First-principles data

With PBE, we obtain for K2AuAlI6 (space group P4/mmm) (at 4 GPa) a volume of 34 Å³ per atom.
With PBEsol, we obtain for Ga$_4$SiO$_8$ (space group C2/m) a mean distance from the Si site to its 6 nearest neighbours of 1.832 Å.
Calculations on wurtzite gallium(III) arsenide (space group P6$_3$mc) with PBEsol yield a shear modulus (Hill average) of 40.99 GPa, a Young's modulus (Hill average) of 103.1 GPa, an energy relative to the zinc blende structure of 11.62 meV/atom, a Poisson's ratio (Hill average) of 0.257 and a Vickers hardness (empirical estimate) of 6.190 GPa. Experimentally, GaAs (F-43m) has a shear modulus of 47 GPa (polycrystal, 298 K), a Young's modulus of 116 GPa, a Poisson's ratio of 0.24 and a microindentation hardness of 721 kgf/mm², or 7.07 GPa.
Calculations on SnSi11 (space group P3m1) with PBEsol yield an energy of formation of 0.1 eV per atom.
With PET-OMAD-S (machine-learned potential), we obtain for BaCaF$_2$Cl$_2$ (space group R$\bar{3}$m) (at 1 GPa) a volume of 22 Å³ per atom.
Calculations on WTe2 (space group Pmn21) with r²SCAN+rVV10 yield a density of states within about 0.4 eV of the Fermi level of 0.250 states/eV per atom.
Calculations on GeTiO$_3$ (space group Amm2) with PBE yield a calculated smallest direct gap of 2.357 eV.
With HSE06, we obtain for CdBr$_2$ (cadmium(II) bromide) (space group P6$_3$mc) a calculated band gap of 4.0 eV. In experiments on CdBr2 (R-3m), the optical gap is 4.96 eV (lowest exciton absorption band).